DFT results

HSE06+D3 run on C8H12S4 (P-1) finished: calculated density = 1.429 g/cm³, average nearest-neighbour interatomic distance = 1.248 angstrom, a = 6.628 angstrom, lattice parameter c = 6.958 angstrom, avg. 1NN shell distance (S site) = 1.482 angstrom
hybrid DFT (HSE06) run on FeIrNi6 (P4/mmm, tetragonal) (remark: doubtful) finished: V/N = 12 Å3/atom
revTPSS run on Nb2Ru (P-3m1, trigonal) finished: mean density of states in a window of roughly ±0.2 eV centred on EF = 0.468 states/eV per atom
DFT (r2SCAN) run on Sc5Pt4In (P4/mmm, tetragonal) (remark: doubtful) finished: mean density of states in a window of roughly ±0.2 eV centred on EF = 0.515 states/eV per atom
HLE17 run on Sr3Cr2O8 (R-3m, rhombohedral) finished: computed E_gap = 0.0 eV
rev-vdW-DF2 run on ZrCo2 (Fd-3m) finished: mean density of states in a window of roughly ±0.2 eV centred on EF = 1.226 states/eV per atom
rev-vdW-DF2 run on high-temperature La2WO6, -0.75% (001) biaxial strain finished: hole eff. mass (directional harmonic avg.) = 2.557 mₑ
r²SCAN+rVV10 run on BaSrHgSi (F-43m) (remark: doubtful: it includes the strain energy of another functional's geometry) finished: formation energy from the elements = -0.5 eV atom⁻¹
hybrid DFT (HSE06) run on Bi2Ge2O7 (Fd-3m, cubic), +2.4% [001] uniaxial strain finished: V/N = 12 Å3/atom
DFT-PBEsol run on Pb3ZnS4 (Pmn21, orthorhombic) finished: formation energy from the elements = -0.5 eV atom⁻¹
DFT-PBEsol run on CuAg5Sn2 (Pm, monoclinic), -0.5% [001] uniaxial strain finished: mean density of states in a window of roughly ±0.2 eV centred on EF = 0.263 states/eV per atom
DFT-PBEsol run on V4C2SnPb (P-6m2, hexagonal) finished: C44 = 78.45 GPa, Hill-averaged Poisson ratio = 0.276, longitudinal wave velocity of the polycrystalline aggregate = 5.479 km s⁻¹, aggregate shear-wave velocity VS = 3.048 km s⁻¹, Debye temperature from elastic wave velocities = 423.7 K
DFT (r2SCAN) run on Pd5CuIn4 (P4/mmm, tetragonal) finished: formation energy from the elements = -0.5 eV atom⁻¹
hybrid DFT (HSE06) run on Nb3BC3 (Imm2, orthorhombic) finished: mean density of states in a window of roughly ±0.2 eV centred on EF = 0.291 states/eV per atom
DFT-PBEsol run on BaSr4La4 (I4/mmm) (remark: without LO-TO splitting) finished: highest optical phonon frequency at Γ = 107 cm⁻¹
DFT (r2SCAN) run on RuCoNiSi6 (Imm2, orthorhombic), pressurized to 9 GPa finished: longest Si–X distance (X = first-shell neighbor) = 2.874 angstrom, volume change = -4.196 %
vdW-DF3-opt1 run on ZrTaCSn (P-3m1) finished: mean density of states in a window of roughly ±0.4 eV centred on EF = 0.403 states/eV per atom
hybrid DFT (HSE06) run on Ba3SrNi4O8 (Imm2, orthorhombic), +1% strain along [001], no Poisson relaxation finished: computed minimum direct energy gap = 2.912 eV
r²SCAN-L run on Pb7SnSe8 (Fm-3m), -0.5% biaxial strain in the (001) plane finished: elastic strain energy = 0.659 meV/atom, ⟨σ∥⟩ (tension positive) = -0.696 GPa
WC run on Ta6VRu (I4/mmm, tetragonal) finished: mean density of states in a window of roughly ±0.2 eV centred on EF = 0.957 states/eV per atom
DFT (r2SCAN) run on PbGeTe6 (P4/mmm, tetragonal), +0.8% (110) biaxial strain (remark: doubtful) finished: elastic strain energy = 0.538 meV/atom
DFT-PBEsol run on Rh5Co (P2/m, monoclinic), 120° spiral magnetic order finished: average nearest-neighbour interatomic distance = 2.609 angstrom
PET-OMat-S (machine-learned potential) run on CaAuP (I-4m2, tetragonal) finished: C44 = 23.76 GPa, Hill-averaged Poisson ratio = 0.334, longitudinal wave velocity of the polycrystalline aggregate = 3.820 km s⁻¹, aggregate shear-wave velocity VS = 1.906 km s⁻¹, Debye temperature from elastic wave velocities = 228.4 K
DFT-PBEsol run on PdZnC4N4 (P42/mcm), at 3 GPa finished: hole eff. mass (directional harmonic avg.) = 6.269 mₑ
DFT (r2SCAN) run on Ba3ZnSe4 (R-3c) finished: computed minimum direct energy gap = 2.245 eV
DFT (LDA) run on CaSi4O4 (I41/amd, tetragonal) finished: hole eff. mass (directional harmonic avg.) = 0.887 mₑ
r²SCANh run on KUO3 (Pm-3m) finished: V/N = 16 Å3/atom
hybrid DFT (HSE06) run on TaW7 (C2/m, monoclinic), +1.6% strain along [100], no Poisson relaxation finished: computed E_gap = 0.0 eV
PET-OMAD-S (machine-learned potential) run on okayamalite (Ca2B2SiO7), +1% [100] uniaxial strain finished: V/N = 10 Å3/atom [experimental value: unstrained Ca2B2SiO7 (P-421m): volume 10.19 Å³/atom (diffraction)]
hybrid DFT (HSE06) run on UVC2 (Pnma, orthorhombic) finished: mean density of states in a window of roughly ±0.4 eV centred on EF = 0.537 states/eV per atom
SOGGA run on Lu2ScO2 (I4/mmm, tetragonal) finished: V/N = 21 Å3/atom
rev-vdW-DF2 run on HfZrS3Se (Pm, monoclinic) (remark: doubtful: two programs disagree under rev-vdW-DF2) finished: hole eff. mass (directional harmonic avg.) = 0.421 mₑ